We ran r2SCAN on BaCeAc3O7 (R3m, no. 160) and found that its average volume per atom is 18 Å^3/atom.
We ran r2SCAN on Ni9Zn7B4 (Pm, no. 6) and found that its net magnetic moment μ is 0.0 μ_B/atom.
When (H3O)Cs3(SO4)2·H2O (P1) is calculated with r2SCAN, the theoretical E_gap is 5.6 eV.
In experiments on As4S4 (C2/c), the volume is 25.36 Å³/atom (diffraction). When As4S4 (C2/c, no. 15) is calculated with r²SCAN+D4, the average volume per atom is 25 Å^3/atom.
When Cs2MnGaH6 (P-3m1) is calculated with r2SCAN, the net magnetic moment μ is 0.0 μ_B/atom.
We ran HSEsol on CuHS (P2_13, no. 198) and found that its average volume per atom is 16 Å^3/atom.
When KInP2 (P21) is calculated with r²SCAN+rVV10, the net magnetic moment μ is 0.0 μ_B/atom.
We ran r2SCAN on TiTa2Co4RuB2 (P4/mbm, no. 127) and found that its mass per unit volume is 10.93 g/cm^3, its cohesive energy E_c is 6.24 eV atom⁻¹ and its DOS at the Fermi level is 0.422 per eV per atom.
When Mn2CoGe2 (C2/m, no. 12) is calculated with r2SCAN, the maximum local magnetic moment is 3.58 Bohr magnetons, the saturation magnetic polarisation J_s is 1.21 T, the magnitude of the spin polarization at the Fermi level is 36 % and the FM stabilisation energy against the most favourable competing order is 16.1 meV per magnetic atom.
Measurements on Mn2GeO4 (Pnma) find a density of 4.82 g/cm³ (α, olivine type, X-ray density). When Mn2GeO4 (Pnma, no. 62) is calculated with r²SCAN+U, the mass per unit volume is 4.78 g/cm^3 and the energy relative to competing phases is -23 meV per atom.
When Li2Fe3Ni9P7 (P-6, no. 174) is calculated with PBEsol, the formation enthalpy is -0.7 eV atom⁻¹.
When Sc3AlC4 (Immm, no. 71) is calculated with r2SCAN, the bulk modulus B_0 is 172 GPa.